Calculated properties

Within DFT (r2SCAN), the (0001) face of Ag3Zn4 (space group #176) is found to have a WF of 4.61 eV.
F_O in Nd2Si2O7 (space group #92) was studied in the study of a defect (r²SCAN, against HSE06's band edges), where its defect formation energy at mid-gap under the most favorable growth conditions equals -0.04 eV.
Hf8Ge15RuO48 (space group #1) was studied in DFT (r2SCAN), where its net spin moment equals 0.00 μB per atom.
Within DFT (r2SCAN), V3Re2Os2Al (space group #139) is found to have a compression modulus of 292 GPa.
Within DFT (r2SCAN), the (101) face of Ir4Cu2Ga9 (space group #116) is found to have a surface energy γ of 1.42 J/m².
Within DFT (r2SCAN), the (2-1-11) face of Ca2Hf7O16 (space group #162) is found to have an IP of 6.85 eV.
Experimentally, Co3V2O8 (Cmce) has a bulk modulus of 122 GPa (powder, high-pressure X-ray diffraction to 9.3 GPa). Co3V2O8 (space group #166) was studied in r²SCAN+U, where its compression modulus equals 139 GPa.
The (0001) face of CaLaGaGeTe2 (space group #166) was studied in DFT (r2SCAN), where its surface energy γ equals 0.03 J/m².